In15SnO24 (R-3)
functional: r2SCAN
volume per atom: 13.2 A^3/atom

orthorhombic Ba3LaSe4 (barium lanthanum selenide) (Cmmm, #65)
functional: r2SCAN+rVV10
volume per atom: 33.5 A^3/atom

rhombohedral K6PuBr8 (potassium plutonium bromide) (R-3, #148)
functional: r2SCAN+rVV10
volume per atom: 34.6 A^3/atom

Ba2MnTiSe6 (P-3m1)
functional: r2SCAN+rVV10
volume per atom: 25.4 A^3/atom

tetragonal ordered SrIn0.2Ga0.8 (P4/mmm, #123)
functional: r2SCAN
volume per atom: 30.3 A^3/atom

orthorhombic CoNiB (cobalt nickel boride) (Fdd2, #43)
functional: r2SCAN
volume per atom: 9.2 A^3/atom

orthorhombic intermetallic BaCuBi3 (Pmn21, #31)
functional: r2SCAN+rVV10
volume per atom: 30.3 A^3/atom

monoclinic C12H10Br2 (C2/c, #15)
functional: r2SCAN+rVV10
volume per atom: 10.4 A^3/atom
observed: volume = 10.94 Å³/atom (133 K, diffraction)

monoclinic AgInBr5 (silver indium bromide) (C2/c, #15)
functional: r2SCAN+rVV10
volume per atom: 30.1 A^3/atom

La2Pd2AsPO2 (P4mm)
functional: r2SCAN
volume per atom: 18.3 A^3/atom

tetragonal La2Pt4InSi3 (lanthanum platinum indium silicide) (P-4m2, #115)
functional: r2SCAN
volume per atom: 19.3 A^3/atom

LaCoSn2 (Pnma)
functional: r2SCAN
volume per atom: 24.4 A^3/atom